Calculated properties

| crystal | symmetry | case | theory | remark | result | experiment |
|---|---|---|---|---|---|---|
| cubic neodymium cobaltite | - | - | SevenNet-0 (machine-learned potential) | - | volume 11.0 Å³/atom | volume 10.72 Å³/atom (diffraction) |
| Br2LaZr | - | free-standing 2D crystal, +1.2% equibiaxial in-plane strain | DFT-PBE | - | theoretical band gap 0.00 eV | - |
| O6Si2Sn | C222 | - | r2SCAN+rVV10 | - | mean electron mass 0.61 m_e | - |
| ordered W0.75Mo0.25O3 | Amm2 | ε_[100] = -3%, uniaxial | DFT-PBEsol | doubtful | hole mass (harmonic mean over directions) 1.586 m_e; energy relative to the unstrained cell 8.815 meV/atom | - |
| O6SiSnZn2 | R3 | - | optB88-vdW | - | volume 10.3 Å³/atom | - |
| hexagonal Mg2Ni | - | (10-10) in-plane biaxial strain of +2.4%, no out-of-plane cell relaxation | DFT-PBEsol | - | density of states within about 0.4 eV of the Fermi level 0.535 states/eV per atom; energy relative to the unstrained cell 9.535 meV/atom; mean in-plane stress, positive in tension 3.560 GPa | - |
| NbPt2S6 | C2/m | - | vdW-DF-cx | - | volume 18.9 Å³/atom | - |
| Pb2Bi2O5 | P21/c | - | WC | - | hole mass (harmonic mean over directions) 1.171 m_e | - |